Computed values

| compound | space group | case | functional | remark | calculated minimum direct band gap [eV] | expt. |
|---|---|---|---|---|---|---|
| triclinic AsF₄ | P1 | at a pressure of 1.5 GPa | evGW0@r2SCAN | - | 9.255 | - |
| rhombohedral Ga₄Al₃NAs₆ | R3m | - | r2SCAN0 | - | 1.283 | - |
| Cd2Zn2S3Se | Cmm2 | - | HSE06 | - | 2.275 | - |
| RbNaNb2O6 | Pm | - | LDA | doubtful: the cell's symmetry or starting geometry may have kept it from a lower structure | 1.959 | - |
| hexagonal BN | - | +3.6% [11̄00] uniaxial strain, lateral dimensions fixed | GW (G0W0 from HSE06) | - | 6.659 | BN (hexagonal layered, P63/mmc): smallest direct gap = 6.36 eV (film, 300 K, photocurrent excitation spectroscopy) |
| orthorhombic YAlO₃ | Imma | - | DD-r2SCANH | - | 7.208 | - |
| rhombohedral ordered BaS₀.₅Te₀.₅ | R3̄m | - | HSE06 | - | 2.624 | - |
| monoclinic ordered Si₀.₅Sn₀.₅ | Cm | at a pressure of 1.5 GPa | HSE06 | doubtful | 0.523 | - |